When MgSc2GeO6 (P21/c) is calculated with rigid-ion Morse (force field), the Voigt–Reuss–Hill shear modulus is 91.46 GPa, the Young's modulus (Voigt–Reuss–Hill average) is 230.7 GPa, the Voigt-Reuss-Hill Poisson ratio ν_VRH is 0.261, the longitudinal acoustic velocity (polycrystalline average) is 7.926 km/s, the shear sound speed (polycrystalline) is 4.508 km/s and the ΘD (elastic) is 682.7 K. Experiment gives Ti (P6/mmm) a shear modulus of 60 GPa (polycrystal, resonant ultrasound) and a Young's modulus of 152 GPa (polycrystal, resonant ultrasound). Experiment gives Ti (P63/mmc) a Poisson's ratio of 0.34 (>99% pure), a longitudinal speed of sound of 6.07 km/s (polycrystal, 295 K) and a transverse speed of sound of 3.12 km/s (at room temperature). When titanium (P6/mmm) is calculated with GFN1-xTB (tight binding), the Voigt–Reuss–Hill shear modulus is 42.96 GPa, the Young's modulus (Voigt–Reuss–Hill average) is 117.4 GPa, the energy relative to hcp is 151.8 meV/atom, the Voigt-Reuss-Hill Poisson ratio ν_VRH is 0.366, the longitudinal acoustic velocity (polycrystalline average) is 6.822 km/s and the shear sound speed (polycrystalline) is 3.135 km/s.